First-principles data

[PET-OMat-S (machine-learned potential)] zero-dimensional perovskite Cs4PbBr6: volume = 45.7 Å³/atom; vs measured: volume 42.84 Å³/atom (diffraction)
[SevenNet-0 (machine-learned potential)] triclinic Mg4SnGeSi2N8 in P1, triclinic: volume = 12.0 Å³/atom
[PET-OMAD-S+D3(BJ) (machine-learned potential)] Sr2MgWO6 in I4/m: volume = 12.0 Å³/atom
[PBEsol+D3(BJ)] zinc blende ZnS: volume = 18.6 Å³/atom; vs measured: volume 19.09 Å³/atom (diffraction)
[GGA-PBE] monoclinic Ta3NbAs6P2 in Cm, monoclinic: volume = 17.8 Å³/atom
[r²SCAN+rVV10] rhombohedral Al3GaP2As2 in R3m, rhombohedral: volume = 21.5 Å³/atom
[PBE+D3(BJ)] GaS in R-3m: volume = 21.8 Å³/atom; vs measured: GaS (P63/mmc): volume 21.57 Å³/atom (diffraction)
[GGA-PBEsol] fluorite-type Al2Cu: volume = 15.6 Å³/atom; vs measured: Al2Cu (I4/mcm): volume 14.96 Å³/atom (diffraction)